K3SbS4 (Cmc21) was studied in r2SCAN+rVV10, where its mean atomic volume equals 28.4 Å³ per atom. Measurements on it find a volume of 29.12 Å³/atom (diffraction). hexagonal ScAlO3 (P63cm, #185) was studied in DFT-r2SCAN, where its highest principal lattice thermal conductivity (LTC) at room temperature from an r2SCAN phonon BTE calculation equals 18.02 W m⁻¹ K⁻¹. The (1 0 1) surface plane of tetragonal NaAlSi2N4 (I-4, #82) was studied in DFT-r2SCAN (remark: may be polar), where its specific surface energy equals 1.90 J m⁻². Within r2SCAN+U, the (0 0 1) surface plane of orthorhombic NiUO4 (Imma, #74) is found to have a specific surface energy of 0.64 J m⁻².